Bi5SbSeTe8, neutral Se_Te (site 2 of 8) in a sheet, 30-atom supercell, elemental reference states / r2SCAN+D4 (remark: doubtful: it includes the strain energy of another functional's geometry) / E_form -0.14 eV
Mn (space group Fm-3m), (311) surface, 13.6 Å film / DFT-LDA (remark: doubtful: it includes the strain energy of another functional's geometry) / E_surf 3.77 J m-2
Hf2TaNbTi4O16 (space group #44) / MACE-MPA-0 (machine-learned potential) / polycrystalline shear modulus in the Voigt-Reuss-Hill approximation 82.18 GPa / isotropic Young's modulus in the Voigt–Reuss–Hill (VRH) scheme 214.1 GPa / highest zone-center phonon frequency of the computed cell 726.6 cm^-1 / mixing enthalpy with respect to Cmm2 HfNbTi2O8 and Cmm2 HfTaTi2O8 -0.548 meV per atom / Poisson's ratio (Hill) 0.303 / speed of sound (longitudinal, polycrystalline) 6.737 km s⁻¹
MnWO4 (space group P2/c), (001) surface, 10.0 Å film / DFT (PBE) / VBM depth below vacuum 5.12 eV
BP, sheet / PBE+D4 / highest zone-center phonon frequency of the computed cell 973.5 cm^-1
GeS, nanosheet / DFT (PBEsol) (remark: doubtful: it relaxed to a cell whose proportions differ from the given one's by over 8%) / conduction band minimum below the vacuum level 3.34 eV
Ru2NiAl3 (space group Cmmm), (010) surface, 6.2 Å film / DFT (PBE) (remark: doubtful: it includes the strain energy of another functional's geometry) / E_surf 2.17 J m-2
Na2Bi2S3Te (space group #8) / RPBE (remark: doubtful: it includes the strain energy of another functional's geometry) / ΔE_f -0.63 eV/atom
(11-20) Si3C surface (space group #160), film thickness 8.2 Å / MEAM (force field) / E_surf 1.99 J m-2
(0001) dhcp Cu surface, film thickness 14.7 Å / PBE+D3 (remark: doubtful: it includes the strain energy of another functional's geometry) / E_surf 2.14 J m-2 [measured: Cu (Fm-3m): mean surface energy = 1.7 J/m² (solid-vapor)]
K2MgZnF6 (space group #225) / DFT-LDA (remark: doubtful: it includes the strain energy of another functional's geometry) / mixing enthalpy with respect to Pm-3m KMgF3 and Pm-3m KZnF3 1.633 meV per atom
argutite (GeO2), Si_Ge, 1/8 substitution / HSE06@PBE / calculated maximum bandgap in the neighbourhood of the Fermi energy 3.336 eV / calculated E_LUMO − E_HOMO 3.336 eV [measured: undoped GeO2 (rutile, P42/mnm): band gap = 4.68 eV]
PbVO3 (space group P4mm), neutral O vacancy (1-fold site), 30-atom cell / HSE06 hybrid DFT / total spin magnetic moment of the cell 8 Bohr magnetons / maximum local spin moment 1.779 Bohr magnetons
spinel MgIn2O4 (space group #227) / revPBE+D3(BJ) / calculated band-gap energy 1.98 eV
GaNb4Se8 (space group F-43m), neutral Nb vacancy, 26-atom cell, from the pure elements / MACE-MPA-0 (machine-learned potential) / E_form 2.51 eV
InGa3O6 (space group #7) / DFT (PBE) / volumetric mass density 6.628 g/cm^3 / average distance from each atom to its closest neighbor 1.991 Å / a-axis length 5.198 Å / lattice parameter b 5.314 Å / c 9.215 Å / lattice parameter β (conventional cell) 124.2 deg
Ca4As2Se (space group P-6m2) / DFT (PBE) (remark: doubtful) / orientationally averaged electronic relative permittivity ε_r,∞ 7.069
(11-20) CdZn surface (space group #187), film thickness 10.2 Å / PW91 / work function Φ 4.02 eV
TaWTe4 (space group #187), Cr_W, 1/4 substitution / rev-vdW-DF2 (remark: doubtful) / DOS near E_F (about ±0.4 eV) 0.438 states/eV per atom
In2Ga5As7 (space group #1), neutral V_As (site 2 of 7), 28-atom supercell, elemental reference states / revPBE (remark: doubtful: it includes the strain energy of another functional's geometry) / E_form 2.51 eV
Ga4AlPAs4 (space group #44) / r2SCAN+D4 (remark: doubtful: it includes the strain energy of another functional's geometry) / ΔE_f -0.49 eV/atom
SnO2, In_Sn in a sheet, dopant: In, 14.3% / PBE+D3(BJ) / work function Φ 8.42 eV
HfMg (space group #187) / DFT (PBE) / ΔE_f 0.15 eV/atom
L10 CuNi, Pd_Ni, 1/16 substitution / DFT (PBE) (remark: doubtful) / DOS near E_F (about ±0.4 eV) 1.087 states/eV per atom
InGaO2 (space group R3m), sheet, 3 layers / DFT-LDA (remark: doubtful) / conduction band minimum below the vacuum level 5.64 eV
NiAl3 (space group #12) / DFT (PBEsol) / minimum distance between any two atoms 2.546 Å
Tl4CdOCl4 (space group #139), neutral V_Tl, 30-atom supercell, elemental reference states / WC (remark: doubtful: it includes the strain energy of another functional's geometry) / E_form 1.92 eV
(11-20) GeSi4C surface (space group #156), film thickness 7.3 Å / r2SCAN meta-GGA / DOS near E_F (about ±0.2 eV) 0.173 states/eV per atom
H2P2ZrO6, neutral V_H in a sheet, 33-site supercell / DFT (PBE) (remark: doubtful) / VBM depth below vacuum 5.57 eV
(100) LuNi2Ge2 surface (space group #139), film thickness 6.0 Å / DFT (PBE) / average distance from each atom to its closest neighbor 2.436 Å / film thickness measured between the outermost atomic centers 4.497 Å / minimum distance between any two atoms 2.258 Å
cubic BaSnO3 / vdW-DF2 / volume 15.9 Å³/atom [measured: volume = 13.87 Å³/atom (diffraction)]
ZrSnS2Se2, neutral Se vacancy in a sheet, 36-atom cell, from the pure elements / PET-OMat-S (machine-learned potential) / E_form 0.80 eV